{"formula": "CsAuF6", "sg": "R-3, no. 148", "case": "-3% equibiaxial strain in (10-10)", "xc": "PBEsol", "total (electronic + ionic) dielectric constant": 5}
{"formula": "MgZn3Se2STe", "sg": "Pm", "xc": "r2SCAN+D3(BJ)", "effective mass of electrons [m_0]": 0.18}
{"formula": "InGa4As3Sb2", "sg": "R3m, no. 160", "xc": "SevenNet-l3i5 (machine-learned potential)", "average volume per atom [Å³/atom]": 27}
{"formula": "cubic SrCl2", "case": "+2.4% equibiaxial strain in (111)", "xc": "PET-OMat-S+D3(BJ) (machine-learned potential)", "strain energy per atom [meV per atom]": 4.447, "mean in-plane stress σ_∥ (positive = tensile) [GPa]": 0.968}
{"formula": "ScCuAg2", "sg": "P4mm, no. 99", "xc": "SevenNet-0 (machine-learned potential)", "Hill shear modulus [GPa]": 17.50, "E_VRH [GPa]": 49.25, "elastic stiffness c11 [GPa]": 105.5, "elastic stiffness c12 [GPa]": 91.27, "elastic stiffness c13 [GPa]": 76.82, "elastic stiffness c33 [GPa]": 98.68}
{"formula": "TiFeO3", "sg": "Amm2", "xc": "r²SCAN", "remark": "doubtful: the run may have ended in a false, metastable or unconverged electronic or spin state", "N(E) within ~0.2 eV of E_F [states/eV per atom]": 0.378, "spin polarization around the Fermi energy [%]": -95.93}
{"formula": "CsBeBrCl2", "sg": "Cc", "case": "-2.4% uniaxial strain along [100]", "xc": "PBEsol", "total (electronic + ionic) dielectric constant": 5}
{"formula": "HgCu4", "sg": "I4/m, no. 87", "case": "+2% axial strain in the [110] direction", "xc": "r²SCAN", "average volume per atom [Å³/atom]": 13}
{"formula": "Sc2O2S", "sg": "P-3m1, no. 164", "xc": "PBEsol", "reciprocal of the direction-averaged inverse hole effective mass [m_0]": 0.682, "Hill shear modulus [GPa]": 77.88, "E_VRH [GPa]": 198.9, "elastic stiffness c11 [GPa]": 243.3, "elastic stiffness c12 [GPa]": 108.3}
{"formula": "Mn3Pb", "sg": "P6_3/mmc, no. 194", "xc": "HISS", "remark": "doubtful", "lowest optical-branch frequency at the BZ center (negative for an imaginary mode) [1/cm]": 62.73}
{"formula": "Zr3Ir2RhAl3", "sg": "P-62m, no. 189", "xc": "PBEsol", "remark": "without LO-TO splitting", "ω_max(Γ) [1/cm]": 338}
{"formula": "ZrGe3Si2N8", "sg": "R-3m, no. 166", "xc": "MS0", "effective mass of electrons [m_0]": 0.35}
{"formula": "ZnSnBi2", "sg": "I-42d, no. 122", "xc": "PET-OMat-S (machine-learned potential)", "average volume per atom [Å³/atom]": 36}
{"formula": "rocksalt TiC", "sg": "Fm-3m, no. 225", "xc": "PBEsol", "average volume per atom [Å³/atom]": 10, "experiment": "volume = 10.13 Å³/atom (diffraction)"}
{"formula": "CaCuF6", "sg": "R-3, no. 148", "case": "-0.8% equibiaxial strain in (0001)", "xc": "r²SCAN", "lowest optical-branch frequency at the BZ center (negative for an imaginary mode) [1/cm]": -350.8}
{"formula": "YZrFeAl3", "sg": "R3m, no. 160", "xc": "AM05", "average volume per atom [Å³/atom]": 17}